CsRb2At3 (P-3m1) | PBEsol | hole effective mass (harmonic mean over directions) 0.889 m₀ | Voigt–Reuss–Hill shear modulus 4.36 GPa | Young's modulus (Voigt–Reuss–Hill average) 11.38 GPa | C11 15.40 GPa | C12 5.37 GPa
HfTi2Au (P4/mmm), on the lattice of HfZr2Au | r2SCAN | average nearest-neighbor distance ⟨d_NN⟩ 3.028 Å | average distance from the Ti site to its 12 nearest neighbors 3.115 Å
ordered YSi1.5Ge0.5 (C222_1, #20) | r2SCAN | N(E) within ~0.4 eV of E_F 0.358 states/eV per atom | highest Γ-point phonon frequency of the simulation cell 422.9 cm⁻¹ | energy of mixing ΔE_mix (reference states: YSi2 and YGe2, both in space group I41/amd) 15.29 meV/atom
Sc3Ru3Ge2Si (P-62m, #189) | vdW-DF2 | N(E) within ~0.2 eV of E_F 0.294 states/eV per atom
CaRhO6Br (P312) | AM05 | atomic volume 12.5 Å3/atom
YScSi (P4/nmm, #129) | HSE06 | bulk modulus B 82 GPa
OsPt5 (Cmmm, #65) | LDA | N(E) within ~0.2 eV of E_F 1.320 states/eV per atom
RuPtGa2 (Fm-3m, #225) | CHGNet 0.3.0 (machine-learned potential) | atomic volume 14.6 Å3/atom
ZnCrO3 (R-3, #148) | GAM | N(E) within ~0.2 eV of E_F 0.621 states/eV per atom | DOS spin polarization near E_F 100 % | highest spin magnetic moment among all atomic sites 2.365 μB
beta-lutetium pyrosilicate, -1.5% biaxial strain parallel to (100) | PBEsol+D3(BJ) | computed E_g^dir 4.617 eV [measured: unstrained Lu2Si2O7 (C2/m): optical gap 7.15 eV (10 K, exciton peak in synchrotron VUV luminescence excitation)]
gold(I) nitride (Au3N) (Pm-3m, #221) | HSE06 | lowest optical-branch frequency at the BZ center (negative for an imaginary mode) 33.06 cm⁻¹
nitrogen (N) (P6_3/mmc, #194), P = 0.5 GPa | DD-PBE0 | computed E_gap 14.03 eV [measured: N2 (Pa-3): optical gap 8.5 eV (film, 6 K, VUV absorption)]
Sr2Sc2O5 (C2/m), at 5 GPa | r2SCAN | lowest optical-branch frequency at the BZ center (negative for an imaginary mode) 123.3 cm⁻¹ | mean clamped-ion dielectric constant 3.952 | directionally averaged long-wavelength refractive index 1.988
NbZrAg (I4mm, #107) | LDA | atomic volume 18.0 Å3/atom
MgCd2ZnTe4 (R3m) | HSE06 | computed E_gap 1.74 eV
Li2MnSnSe4 (I-4), -3% biaxial strain in the (001) plane | TASK | highest spin magnetic moment among all atomic sites 4.519 μB